Calculated properties

## Fe2P (iron phosphide) [P-62m, hexagonal], Cl substitutional on P (site 2 of 2), substitution level 1/9
DFT (PBE) results
lattice constant a: 5.790 Å
lattice constant c: 3.447 Å
mean distance from the doped site to its 9 nearest neighbours: 2.333 Å
change in volume per atom: 0.112 %

## Ag5NiSn2 [Pmm2], Ge substituting for Sn (site 2 of 2), 25% Ge
DFT-LDA results
lattice constant a: 4.557 Å
lattice constant b: 5.669 Å
lattice constant c: 5.105 Å
mean distance from the doped site to its 12 nearest neighbours: 2.799 Å
change in volume per atom: -0.816 %

## ordered Hf0.5Ti0.5Si2 [Amm2, orthorhombic]
DFT (PBEsol) results
lattice constant a: 3.597 Å
lattice constant b: 3.583 Å
lattice constant c: 13.90 Å
density: 6.281 g/cm³
mean distance to the nearest neighbour: 2.520 Å
shortest distance between two atoms: 2.400 Å

## TaNb2Ru9 [P-3m1]
DFT (PBEsol) results
lattice constant a: 5.444 Å
lattice constant c: 6.671 Å
density: 12.38 g/cm³
mean distance to the nearest neighbour: 2.721 Å
shortest distance between two atoms: 2.721 Å

## C15 Au2Na, Pb substitutional on Na, substitution level 1/8
DFT (PBE) results
lattice constant a: 7.953 Å
mean distance from the doped site to its 16 nearest neighbours: 3.357 Å
change in volume per atom: 0.639 %

## MgCdZn4O6 (magnesium cadmium zinc oxide) [P1, triclinic]
DFT (PBEsol) results
lattice constant a: 3.283 Å
lattice constant b: 5.283 Å
lattice constant c: 8.756 Å

## WMo2S6 (tungsten molybdenum sulfide) [Cm, monoclinic]
PBE+D3(BJ) results
lattice constant a: 5.466 Å
lattice constant b: 9.467 Å
lattice constant c: 6.279 Å
density: 6.067 g/cm³
mean distance to the nearest neighbour: 2.401 Å
β of the conventional cell: 106.9 °

## TiSe (titanium selenide) [Pnma, orthorhombic]
DFT (PBEsol) results
lattice constant a: 6.404 Å
lattice constant b: 3.409 Å
lattice constant c: 6.175 Å
density: 6.251 g/cm³
mean distance to the nearest neighbour: 2.514 Å
shortest distance between two atoms: 2.514 Å
observed: a = 6.462, b = 3.494, c = 6.222 Å (X-ray diffraction, on the paper's own axes)

## NbWMo2S8 (niobium tungsten molybdenum sulfide) [P3m1, trigonal]
PBE+D3(BJ) results
lattice constant a: 3.187 Å
lattice constant c: 24.01 Å

## alpha-quartz SiO2, B substitutional on Si, substitution level 1/9
DFT (PBE) results
lattice constant a: 4.986 Å
lattice constant c: 5.445 Å
mean distance from the doped site to its 4 nearest neighbours: 1.471 Å
change in volume per atom: -3.190 %

## intermetallic ThPd [Pnma, orthorhombic], Pt substitutional on Pd, substitution level 1/16
r2SCAN meta-GGA results
lattice constant a: 7.321 Å
lattice constant b: 4.568 Å
lattice constant c: 5.845 Å
mean distance from the doped site to its 9 nearest neighbours: 3.052 Å
change in volume per atom: 0.037 %

## intermetallic Ta2VOs [Fm-3m, cubic]
DFT (PBE) results
lattice constant a: 6.337 Å

## NbWS3Se [P3m1, trigonal], biaxially strained by +2% in the (0001) plane
PBE+D3(BJ) results
lattice constant a: 3.315 Å
lattice constant c: 12.12 Å

## Ba2ZrPbO6 (barium zirconium lead oxide) [P4/mmm, tetragonal]
DFT (PBEsol) results
lattice constant a: 4.234 Å
lattice constant c: 8.423 Å
density: 7.359 g/cm³
mean distance to the nearest neighbour: 2.271 Å
mean distance from Pb to its 6 nearest neighbours: 2.129 Å

## Ta2VC3 (tantalum vanadium carbide) [C2/m, monoclinic], Ti substitutional on Ta, substitution level 1/10
DFT (PBEsol) results
lattice constant a: 5.327 Å
lattice constant b: 9.190 Å
lattice constant c: 3.072 Å
mean distance from the doped site to its 6 nearest neighbours: 2.164 Å
change in volume per atom: -0.701 %

## NiGa2S4 (nickel gallium sulfide), freestanding sheet
DFT (PBEsol) results
lattice constant a: 3.577 Å
height between the outermost atoms: 8.826 Å